## triclinic FeTi₁₆Sn₃O₄₀ [P1]
r2SCAN meta-GGA results
calculated band gap: 1.10 eV

## monoclinic Ag₂CdGeTe₂Se₂ [C2]
G0W0 with spin-orbit coupling results
calculated band gap: 0.53 eV

## tetragonal RbCuO [I4/mmm]
r2SCAN meta-GGA results
remark: no self-trapped carrier was found
electron self-trapping energy: 0.00 eV

## orthorhombic Sc₂W₃O₁₂
r2SCAN meta-GGA results
electronic permittivity by r2SCAN: 3.01

## TaNb2Au [Ama2]
r2SCAN meta-GGA results
remark: the magnetic order is undecided
largest atomic moment: 0.15 μB
magnetisation: 0.10 T
size of the spin polarisation at Fermi level: 11 %
lead of parallel spins over the best other order: 1 meV per magnetic atom

## tetragonal AcAl₁₂ [I4/mmm], (001) face
r2SCAN meta-GGA results
work function: 4.04 eV

## murdochite-type Ni₆MnO₈, (100) face
the study of adsorption in HSE06+D4 (starting from r²SCAN's structures) results
adsorption energy of H2O by HSE06+D4: -0.67 eV

## tetragonal In₂AsP [P4̄m2]
HSE06 hybrid DFT results
calculated band gap: 0.82 eV

## orthorhombic Cd₂GeO₄ [Pnma]
HSE06 hybrid DFT results
calculated band gap: 3.08 eV
lab value: optical gap 3.15 eV (taken as an indirect transition, at an unstated temperature, from photoelectrolysis spectra)

## orthorhombic La₂ZrSe₅ [Pnma]
r2SCAN meta-GGA results
shear modulus: 32 GPa
Young's modulus: 84 GPa

## BaTb2PdO5 [P4/mbm]
r2SCAN meta-GGA results
formation energy: -2.98 eV per atom

## orthorhombic Y₅Bi₃ [Pnma]
r2SCAN meta-GGA results
bulk modulus: 61 GPa